β-dilithium sulfate by HSE06@PBE -> computed direct band gap 7.946 eV
BaTaS₃ (P6₃/mmc) by PBEsol -> E_form -1.55 eV per atom
CuInSSe(112̄0) surface (P3m1), film 6.0 angstroms in thickness by PBE -> electron affinity (EA) 4.63 eV
orthorhombic zinc silicon nitride(100) surface, film 13.1 angstroms in thickness by GLLB-SC -> computed direct band gap 4.114 eV
SnSiO₄(010) surface (P2₁2₁2), film 7.4 angstroms in thickness by LDA -> valence band maximum below the vacuum level 7.34 eV
Cu₅NiO₈ (R3̄m) by PBE -> average volume per atom 10.3 Å3/atom
Lu2Pd2In (P4/mbm), (100) surface, 7.5 Å film by optB86b-vdW (remark: doubtful: it includes the strain energy of another functional's geometry) -> specific surface energy 1.54 J/m^2
Al₂O₃ (aluminum(III) oxide) (R3m), Ge(Al) defect (5-fold site), 1 of 14 replaced by r²SCAN -> computed largest eigenvalue gap in the neighborhood of the Fermi level 3.034 eV, computed gap between the highest occupied and lowest unoccupied levels 0.067 eV; vs experiment: undoped Al2O3 (R-3c): band gap 8.8 eV
Sc3Al2N5 (R-3m) by PBEsol -> computed largest eigenvalue gap in the neighborhood of the Fermi level 0.364 eV, computed gap between the highest occupied and lowest unoccupied levels 0.364 eV
fluorite CdF2 (Fm-3m), (110) surface, 7.5 Å film by LDA -> computed direct band gap 3.154 eV; vs experiment: bulk CdF2 (Fm-3m): smallest direct gap 8.7 eV
CoNiSi4 (R-3m), (11-20) surface, 3.8 Å film by rev-vdW-DF2 -> WF 4.74 eV
SrCuP (P6₃/mmc), V(Cu)⁰ defect, 24-atom host supercell, chemical potentials taken from the elemental phases by PBEsol -> formation energy E_f 0.72 eV
SrPbTi2O6 (I-42m) by SevenNet-0 (machine-learned potential) -> average volume per atom 12.4 Å3/atom
MoH (P42/mmc), F substituting for H, 25% F by PBE -> electronic DOS in a window of about ±0.4 eV centered on the Fermi energy 0.511 states/eV per atom
CdHfO₃ (cadmium hafnate) (R3c) by PBEsol -> E_form -2.61 eV per atom
SiO2 (Cc), (010) surface, 4.3 Å film by WC -> electron affinity (EA) 2.74 eV; vs experiment: SiO2 (amorphous): electron affinity 0.9 eV (300 K, approximate)
TiB (titanium monoboride) (Pnma), (010) face, film 6.1 angstroms in thickness by r²SCAN -> WF 3.91 eV
MgSn₃O₄ (I4mm), Mg(Sn)⁰ defect (site 2 of 2), 32-atom host supercell, chemical potentials taken from the elemental phases by LDA (remark: doubtful: it includes the strain energy of another functional's geometry) -> formation energy E_f -1.84 eV
InScN₂ (Cm), Ge(N) defect (site 2 of 6), 1 of 18 replaced by r²SCAN+D3(BJ)-ATM -> computed largest eigenvalue gap in the neighborhood of the Fermi level 0.759 eV, computed gap between the highest occupied and lowest unoccupied levels 0.000 eV
InAlAsSb (R3m) by PBEsol -> E_form -0.14 eV per atom
PdNiAl3 (P3m1) by LDA (remark: without LO-TO splitting) -> ω_max(Γ) 378 cm^-1
TaNbN2 (P-6m2), (11-20) surface, 5.8 Å film by PET-OMat-S (machine-learned potential) -> specific surface energy 2.61 J/m^2
Mg4Si3GeN8 (P1) by PBEsol -> computed band gap Eg 3.87 eV
Li₂Mg₃As₂Se (P4/mmm), Bi(Se) defect, 1 of 4 replaced by PBEsol (remark: doubtful) -> electronic DOS in a window of about ±0.4 eV centered on the Fermi energy 0.300 states/eV per atom
InGaAlAs₃(112̄0) surface (P3m1), film 4.1 angstroms in thickness by PBEsol+D3 -> computed band gap Eg 1.66 eV
AlBSb2 (R3m), Si substituting for B, 1 in 7 by revTPSS (remark: doubtful: it includes the strain energy of another functional's geometry) -> substitution energy -0.56 eV
Co₃Cu₃Sn₂ (Pmm2) by rSCAN -> net spin moment 0.52 μ_B/atom
zinc-blende hafnium(IV) carbide (F4̄3m) by PBE -> average volume per atom 16.1 Å3/atom
WC-type NbN (P-6m2), (11-20) surface, 4.4 Å film by PBE (remark: doubtful: it includes the strain energy of another functional's geometry) -> specific surface energy 2.90 J/m^2
ZrNbC2 (R-3m), neutral Zr vacancy, 28-atom cell by PBEsol -> electronic DOS in a window of about ±0.4 eV centered on the Fermi energy 0.264 states/eV per atom
AgCuIn₂S₄ (I4̄), V(Ag)⁰ defect, 32-atom host supercell, chemical potentials taken from the elemental phases by PET-OMat-S (machine-learned potential) -> formation energy E_f 0.57 eV
Fe₂PtCo (Pmmm) by PBEsol -> net spin moment 1.82 μ_B/atom